| Compound | Symmetry | Case | Functional | V/N [A^3/atom] | measured |
|---|---|---|---|---|---|
| AlInO3 | #160 | - | PET-OMat-S (machine-learned potential) | 11.2 | - |
| Al10MoNb | #149 | - | r2SCAN | 15.6 | - |
| TeSe2 | #5 | - | r²SCAN+D3(BJ) | 28.9 | - |
| AlRu3Ti2 | #123 | (001) plane strained biaxially by +3.6% | SevenNet-l3i5 (machine-learned potential) | 14.9 | - |
| ordered In0.25Ga0.5Al0.25Sb0.25As0.75 | #38 | - | r²SCAN-L | 25.9 | - |
| Zn3HgMg2Te6 | #156 | - | r2SCAN | 31.4 | - |
| Al2CdS4 | #166 | - | vdW-DF3-opt2 | 21.5 | Al2CdS4 (I-4): volume 22.82 Å³/atom (diffraction) |
| Cu2SnBr6 | R-3 | at 8 GPa | rVV10 | 22.2 | - |
| PbSnO3 | R-3 | - | PBEsol | 16.7 | PbSnO3 (Fd-3m): volume 15.39 Å³/atom (diffraction) |
| Pb2VO4 | I4/mmm | - | SevenNet-l3i5 (machine-learned potential) | 14.2 | - |
| Ti2AlC | R-3m | - | PBEsol | 13.7 | - |
| ordered In0.5Al0.5P | #122 | - | SCAN | 22.7 | - |
| CuHg2ScTe4 | Cm | - | HISS | 32.6 | - |
| ordered GeS0.5Se0.25Te0.25 | #8 | pressure: 2 GPa | MACE-MPA-0 (machine-learned potential) | 22.3 | - |
| Rb4I3BrF4 | #38 | - | r2SCAN | 29.6 | - |
| ordered Hg0.8Zn0.2Se0.4Te0.6 | #160 | (11-20) plane strained biaxially by -2% | PET-OMat-S+D3(BJ) (machine-learned potential) | 30.8 | - |
| L12 NiAu3 | - | - | r2SCAN | 15.8 | - |
| La2Ni3PdAs4 | C222 | - | PET-OMat-S (machine-learned potential) | 18.1 | - |
| BF2 | P21/c | at 1 GPa | r²SCAN+D3(BJ) | 12.0 | BF2 (P21/c) at ambient pressure: volume 14.07 Å³/atom (diffraction) |
| ordered K1.5Rb0.5AgBi | #6 | - | PBEsol | 35.6 | - |
| Nb3Co2Cu | P-3m1 | +2% uniaxial strain along [11-20] | AM05 | 14.2 | - |
| SnCoLiNaO4 | #10 | - | r2SCAN | 10.8 | - |
| Zr3Te4 | #166 | - | rVV10 | 28.9 | - |
| Mo2WTaC4 | #156 | - | r²SCAN+SOC | 10.6 | - |